DFT results

Calculations on ordered GaP0.6Sb0.4 (space group No. 160) (+1.6% uniaxial strain parallel to [11-20]) with DFT-LDA yield a cell volume per atom of 23.0 Å³/atom.
Calculations on Heusler NbCo2Al (space group No. 225) (ε_biax = +0.8% in the (001) plane) with GGA-PBEsol yield a cell volume per atom of 12.9 Å³/atom.
Calculations on AuIn2 (space group No. 225) (+1.6% uniaxial strain parallel to [111]) with HISS yield a cell volume per atom of 23.5 Å³/atom. Experimentally, unstrained AuIn2 (Fm-3m) has a volume of 22.91 Å³/atom (diffraction).
Calculations on ScLa2Ga3 (space group No. 123) with HSE yield a cell volume per atom of 24.0 Å³/atom.
Calculations on ordered Ga0.2Al0.8N (space group No. 71) with r²SCAN yield a cell volume per atom of 8.5 Å³/atom.
With SevenNet-l3i5 (machine-learned potential), we obtain for Sr2LaYAg2Se6 (space group Cm) a cell volume per atom of 27.5 Å³/atom.
Calculations on ScInSe2 (space group No. 194) (ε_biax = -1% in the (0001) plane) with r2SCAN-L yield a cell volume per atom of 25.1 Å³/atom.
With GFN1-xTB (tight binding), we obtain for B3 beryllium telluride (-1.5% uniaxial strain parallel to [001]) a cell volume per atom of 21.3 Å³/atom.
With PET-OMAD-S (machine-learned potential), we obtain for GaAlAsSb (space group Pmm2) a cell volume per atom of 25.7 Å³/atom.
Calculations on LuScHfC2 (space group Imm2) with r²SCAN yield a cell volume per atom of 16.1 Å³/atom.
Calculations on Pb2Zn5S5Te2 (space group No. 160) with PET-OMat-S (machine-learned potential) yield a cell volume per atom of 26.8 Å³/atom.
With GGA-PBEsol, we obtain for PtZnAg2 (space group No. 99) a cell volume per atom of 15.3 Å³/atom.